Calculated properties

| compound | symmetry | case | theory | result | lab value |
|---|---|---|---|---|---|
| Zr-Au-Al compound ZrAu2Al | P6_3/mmc, #194 | - | WC+SOC | density of states within about 0.2 eV of the Fermi level 0.535 states/eV per atom | - |
| NbW3Ti2C3 (niobium tungsten titanium carbide) | P3m1, #156 | - | HSE06 | density of states within about 0.2 eV of the Fermi level 0.354 states/eV per atom | - |
| La-Ga compound La3Ga2 | I4/mmm, #139 | (001)-plane biaxial strain: +1.5% | SCAN+rVV10 | density of states within about 0.2 eV of the Fermi level 1.102 states/eV per atom; energy relative to the unstrained cell 1.942 meV/atom; mean in-plane stress, positive in tension 0.593 GPa | - |
| rhombohedral LaFeO3 | R-3c | -1.2% biaxial strain in the (0001) plane | r2SCAN | density of states within about 0.2 eV of the Fermi level 0.235 states/eV per atom; spin polarisation near the Fermi level -17.73 %; largest spin moment on one atom 3.978 μB; energy relative to the unstrained cell 4.025 meV/atom; mean in-plane stress, positive in tension -3.877 GPa | LaFeO3 (Pnma): ordered moment = 4.4 μB (for Fe, at 110 K, by neutron diffraction, on a polycrystal) |
| TiAl3-type VPd3 | - | (001)-plane biaxial strain: -2% | PBEsol | density of states within about 0.2 eV of the Fermi level 0.822 states/eV per atom; mean Fermi velocity 3.126 10⁵ m/s; spin polarisation near the Fermi level 19.44 %; largest spin moment on one atom 0.362 μB; energy relative to the unstrained cell 10.05 meV/atom; mean in-plane stress, positive in tension -5.812 GPa | - |
| Zr-Ni-Cu compound ZrNi2Cu3 | P6/mmm, #191 | - | HSE06 | density of states within about 0.2 eV of the Fermi level 0.413 states/eV per atom | - |
| Pd-Ag compound Pd3Ag | Pm-3m, #221 | (001)-plane biaxial strain: -2.25% | optB88-vdW | density of states within about 0.2 eV of the Fermi level 1.063 states/eV per atom; mean in-plane stress, positive in tension -3.773 GPa | - |
| InAlTe2 (indium aluminum telluride) | R-3m, #166 | - | TASK | density of states within about 0.2 eV of the Fermi level 0.142 states/eV per atom | - |
| La-Ir-Al compound LaIr2Al3 | P6/mmm, #191 | - | vdW-DF3-opt1 | density of states within about 0.2 eV of the Fermi level 0.605 states/eV per atom | - |
| Zr-Ir compound Zr2Ir | I4/mcm, #140 | - | HSE06 | density of states within about 0.2 eV of the Fermi level 0.699 states/eV per atom | - |
| La2PtPdP2 (lanthanum platinum palladium phosphide) | P-6m2, #187 | +2% biaxial strain parallel to (0001), zero out-of-plane strain | LDA | density of states within about 0.2 eV of the Fermi level 0.314 states/eV per atom; energy relative to the unstrained cell 15.57 meV/atom; mean in-plane stress, positive in tension 6.169 GPa | - |
| Sr6AgN (strontium silver nitride) | C2/m, #12 | - | optB86b-vdW | density of states within about 0.2 eV of the Fermi level 0.798 states/eV per atom | - |